Calculated properties

Crystal  Space group  System  Theory  Remark  Result  observed
Ta2HfNbCo6Al2  P3m1  -  DFT (r2SCAN)  -  density of states within about 0.4 eV of the Fermi energy 1.092 states/eV per atom  -
Ti2Ta2NbNi5  P4/mmm, tetragonal  on the lattice of Ti2Ta2NbRu5  DFT-PBEsol  -  average distance from each atom to its closest neighbor 2.655 Å; mean radius of the first coordination shell around the nickel site 2.831 Å  -
FePt2Ni9  P4/mmm, tetragonal  -  DFT-PBEsol  -  magnetization M 0.76 μB/atom  -
Ruddlesden-Popper Sr2ZrO4  I4/mmm, tetragonal  at 4 GPa  rigid-ion Morse (force field)  -  volume per atom 15.4 Å³/atom  -
W2MoS3Se3  Cm, monoclinic  -1.5% biaxial strain in the (001) plane  PBE+D3(BJ)  -  strain energy per atom 7.185 meV/atom; direction-averaged in-plane stress σip (positive for tension) -4.039 GPa  -
Pb2ZrTiO6  P4/mmm  -  PBE+U  -  directionally averaged hole effective mass (harmonic mean) 0.447 mₑ  -
InGa3Te4  P3m1, trigonal  -  PBE+D3(BJ)  -  volume per atom 31.0 Å³/atom  -
SnSi3O8  Pmm2, orthorhombic  -  DFT (r2SCAN)  -  calculated energy gap 3.87 eV  -
LaAl2Ge2  P-3m1, trigonal  -0.75% biaxial strain in the (0001) plane  PET-MAD-S 1.6 (machine-learned potential)  -  volume per atom 22.2 Å³/atom  unstrained LaAl2Ge2 (P-3m1): volume 22.43 Å³/atom (diffraction)
rocksalt titanium nitride  Fm-3m, cubic  -2% uniaxial strain along [001]  PET-OMat-S (machine-learned potential)  -  volume per atom 9.5 Å³/atom  unstrained TiN (Fm-3m): volume 9.51 Å³/atom (diffraction)
Sr2PdO3  Immm  +0.75% biaxial strain in the (100) plane  DFT (r2SCAN)  -  strain energy per atom 1.435 meV/atom; direction-averaged in-plane stress σip (positive for tension) 2.223 GPa  -
MnZnS2  Cm  -0.75% biaxial strain in the (010) plane  PW91  -  magnetization M 0.00 μB/atom  -
GdYbAl2O6  P-3m1, trigonal  -  DFT (r2SCAN)  4f moments left out  magnetization M 0.70 μB/atom  -
lonsdaleite (carbon)  -  +2% biaxial strain in the (0001) plane, other dimensions held  SCC-DFTB (tight binding)  -  lowest zone-center optical phonon frequency (negative if imaginary) 565.2 cm-1  -
Mg3ZnO4  Cmmm, orthorhombic  -  MACE-MPA-0 (machine-learned potential)  -  compression modulus 154 GPa  -
TaVO5  P2/m, monoclinic  at 5 GPa  DFT-PBEsol  -  longest V–neighbour distance in the first coordination sphere 2.129 Å; change in cell volume -4.678 %  -
cuprite cuprous oxide  -  +0.8% biaxial strain in the (001) plane  DFT-PBEsol  -  density ρ 6.187 g/cm^3; average distance from each atom to its closest neighbor 1.841 Å; shortest Cu–neighbor distance in the first coordination shell 1.841 Å; longest Cu–neighbour distance in the first coordination sphere 1.841 Å; out-of-plane strain normal to (001) -1.435 %  unstrained Cu2O (cuprite, Pn-3m): density 6.1047 g/cm³ (X-ray)
antiferrodistortive strontium titanate  -  -  hybrid DFT (HSE06)  -  calculated energy gap 3.35 eV  band gap 3.22 eV (perovskite, single crystal, 8 K, photoluminescence)
In2PSb  P-4m2, tetragonal  -  mBJ  -  directionally averaged hole effective mass (harmonic mean) 0.115 mₑ  -
Ti6CN5  C2/m, monoclinic  -1.5% biaxial strain in the (001) plane  DFT-PBE  -  density of states within about 0.4 eV of the Fermi energy 0.376 states/eV per atom; strain energy per atom 8.602 meV/atom; direction-averaged in-plane stress σip (positive for tension) -9.521 GPa  -
AlGaP2  P-4m2, tetragonal  -0.75% uniaxial strain along [110]  PET-OMAD-S (machine-learned potential)  without LO-TO splitting  highest phonon wavenumber at q = 0 (without LO–TO splitting) 427 cm-1  -
TiNbGe2Si2  C2, monoclinic  -  DFT-PBE  -  average Nb-site bond length (10 nearest neighbors) 2.761 Å  -
cobalt  Fm-3m, cubic  -  DFT-PBEsol  -  density of states within about 0.2 eV of the Fermi energy 1.142 states/eV per atom; ⟨vF⟩ 3.741 10⁵ m/s; degree of spin polarisation around EF -73.83 %; maximum local spin moment 1.612 μ_B  Co (cubic close-packed (fcc), nanocrystalline, Fm-3m): ordered moment 1.8 μB (film, 21.6 nm, for Co, 300 K, SQUID magnetometry)
Sn3Ge2C  Imm2, orthorhombic  -  DFT-PBEsol  -  volume per atom 23.5 Å³/atom  -